When BaFe2ZrO6 (P4/mmm, No. 123) is calculated with PW91 (remark: doubtful), the net magnetic moment μ is 0.5 μ_B/atom.
When Hf2WMo3N6 (P3m1) (+1.6% uniaxial strain along [0001]) is calculated with r²SCAN, the mean lateral strain ε_lat is -0.444 %.
When a 2D sheet of HfSn3Se6S2 (-1.5% biaxial strain in its plane) is calculated with GGA-PBEsol, the valence band maximum below the vacuum level is 5.9 eV.
We ran SevenNet-0 (machine-learned potential) on LaCuO2 (P3m1, No. 156) (remark: doubtful) and found that its formation enthalpy is -2.0 eV per atom.
When Y3Si6N11 (P4bm) is calculated with HSE06@PBE, the calculated lowest direct band-gap energy E_dir is 4.499 eV.
When In3GaSe4 (I-42m, No. 121) is calculated with TPSS, the calculated band gap is 0.0 eV.
We ran GGA-PBEsol on Sr2NbZrO6 (P4/mmm, No. 123) and found that its volumetric mass density is 5.581 g cm⁻³, its average nearest-neighbor distance ⟨dNN⟩ is 2.193 Å, its cell length a is 4.074 Å, its lattice parameter c is 8.164 Å and its mean distance between the zirconium site and the 6 closest atoms is 2.053 Å.
When NaAgClBr (R3m, No. 160) is calculated with GGA-PBEsol, the calculated band gap is 2.1 eV.
When MgZnTe2 (P3m1, No. 156) (-2.4% biaxial strain in the (0001) plane) is calculated with GLLB-SC, the harmonic average of the effective mass of holes over crystal directions is 0.363 m0.
We ran rigid-ion Morse (force field) on MgZnSn2O6 (R3) and found that its second-order elastic constant C44 is 47.22 GPa, its ν_VRH is 0.312, its longitudinal wave velocity of the polycrystalline aggregate is 6.159 km/s, its transverse acoustic velocity vT in polycrystalline form is 3.222 km/s and its Debye temperature derived from elastic moduli is 477.7 K.
Measurements on unstrained Ge (Fd-3m) find a volume of 22.63 Å³/atom (298 K, diffraction). We ran Tersoff (force field) on hexagonal-diamond germanium (-2.25% uniaxial strain along [11-20]) and found that its V/N is 22 Å³ per atom.
When MoReTe4 (P-6m2, No. 187) is calculated with DFT-LDA, the density of electronic states g(E) within roughly 0.2 eV on either side of the Fermi level is 0.659 states/eV per atom and the highest spin magnetic moment among all atomic sites is 0.000 μ_B.
We ran r²SCAN on SrBiO2I (Cmcm) (-0.5% uniaxial strain along [100]) and found that its harmonic average of the effective mass of holes over crystal directions is 1.616 m0.
We ran r²SCAN on La3FeAl2O9 (P4/mmm, No. 123) (at 8 GPa) and found that its density of electronic states g(E) within roughly 0.4 eV on either side of the Fermi level is 0.121 states/eV per atom and its spin polarization near the Fermi level is -40.21 %.
When Sn2HfGeSi2N8 (Cm) (-1.6% uniaxial strain along [001]) is calculated with GGA-PBEsol, the V/N is 11 Å³ per atom.
When W3TaSi8 (P2/m) is calculated with RPBE, the density of electronic states g(E) within roughly 0.4 eV on either side of the Fermi level is 0.226 states/eV per atom.
In experiments on CaSi2 (R-3m), the formation enthalpy is -151 kJ/mol (C12, 298 K). We ran DFT-LDA on 6R-calcium disilicide (remark: doubtful: it includes the strain energy of another functional's geometry) and found that its formation enthalpy is -0.4 eV per atom.
When Pd2GeSi (Pmc2_1, No. 26) (+3% biaxial strain in the (001) plane, other dimensions held) is calculated with PET-OMAD-S (machine-learned potential), the E(ε) − E(0) is 24.53 meV atom⁻¹ and the average of the two in-plane principal stresses (tension taken as positive) is 7.979 GPa.
When Ge3Hf3N8 (P-6, No. 174) (-1% biaxial strain in the (0001) plane) is calculated with GGA-PBEsol, the cell length a is 8.430 Å, the lattice parameter c is 3.273 Å, the volumetric mass density is 7.135 g cm⁻³, the average nearest-neighbor distance ⟨dNN⟩ is 1.898 Å, the shortest center-to-vertex distance in the Hf coordination polyhedron is 2.001 Å and the distance from Hf to its farthest first-shell neighbor is 2.073 Å.
When NaAgFe2O3 (P2_12_12_1, No. 19) is calculated with r²SCAN, the highest spin magnetic moment among all atomic sites is 3.610 μ_B.
Experiment gives RbF (rocksalt, Fm-3m) a band gap of 10.5 eV (80 K, direct, Γ15(3/2)-Γ1 interband threshold, optical absorption). When RbF (rubidium fluoride) (P6_3/mmc, No. 194) is calculated with GW (G0W0 from PBE), the calculated lowest direct band-gap energy E_dir is 8.122 eV.
When a sheet of BiSbTe3 is calculated with PBE+rVV10L, the CBM depth below vacuum is 4.3 eV.
As measured, Mn2Sb (P4/nmm) has a saturation moment per atom of 0.633 μB. We ran GGA-PBEsol on Mn2Sb (dimanganese antimonide) (P4/nmm, No. 129) (spins ferromagnetic) and found that its net magnetic moment μ is 1.6 μ_B/atom.
When LiPbAs (P4_2/mmc, No. 131) is calculated with GGA-PBE (remark: doubtful: it includes the strain energy of another functional's geometry), the formation enthalpy is -0.2 eV per atom.